When CrReFeAl (Pmmm) is calculated with HSEsol, the calculated band gap is 0.00 eV.
Experimentally, unstrained AgNCO (Cmcm) has an optical gap of 4.0 eV (optical). When AgNCO (Cmcm, No. 63) (under biaxial strain of +0.8% in the (010) plane) is calculated with RS-DDH, the calculated band gap is 4.03 eV.
When SrZrAs2O8 (C2/m, No. 12) (external pressure of 12 GPa) is calculated with DFT (PBEsol), the calculated band gap is 3.60 eV.
When Ba2AuCu (Amm2, No. 38) (same cell size and shape as Ca2AuCu) is calculated with HSEsol+SOC, the calculated band gap is 0.00 eV.
We ran DFT (r2SCAN) on fergusonite LuNbO4 (+2.4% uniaxial strain parallel to [100]) and found that its calculated band gap is 4.22 eV.
We ran HSE03 on rock-salt TiC (uniaxially strained by +1.5% along [001], zero transverse strain) and found that its calculated band gap is 0.00 eV.
We ran DFT-LDA on ordered Sn0.125Ge0.625Si0.25 (Cmm2, No. 35) and found that its calculated band gap is 0.00 eV.
When Sb4O2S2TeSe (Cm, No. 8) (+1% uniaxial strain parallel to [010]) is calculated with GW (G₀W₀@r²SCAN), the calculated band gap is 1.35 eV.
When Sr3BrCl5 (Amm2, No. 38) (same cell size and shape as Ba3BrCl5) is calculated with MS2, the calculated band gap is 5.30 eV.
We ran r²SCAN+SOC on VMnFeSn (F-43m, No. 216) (remark: doubtful: a missing or small moment may come from starting with too little spin, or none) and found that its calculated band gap is 0.00 eV.
When ordered AlP0.8Sb0.2 (R3m, No. 160) (same cell size and shape as Al5As4Sb) is calculated with DFT (PBEsol), the calculated band gap is 0.26 eV.
We ran AM05 on PbGe4 (R3m) and found that its calculated band gap is 0.00 eV.
We ran hybrid DFT (HSE06) on Sn4Ge7Si (P3m1, No. 156) (under biaxial strain of -1% in the (0001) plane) and found that its calculated band gap is 0.00 eV.
When La2Se2S (R-3m) is calculated with rVV10, the calculated band gap is 1.76 eV.
We ran optB88-vdW on In2ZrN2 (R-3m, No. 166) and found that its calculated band gap is 0.38 eV.
When MgTe (phase not stated) is measured, the band gap is 3.49 eV. We ran evGW0@PBEsol on MgTe (P-3m1, No. 164) and found that its calculated band gap is 3.28 eV.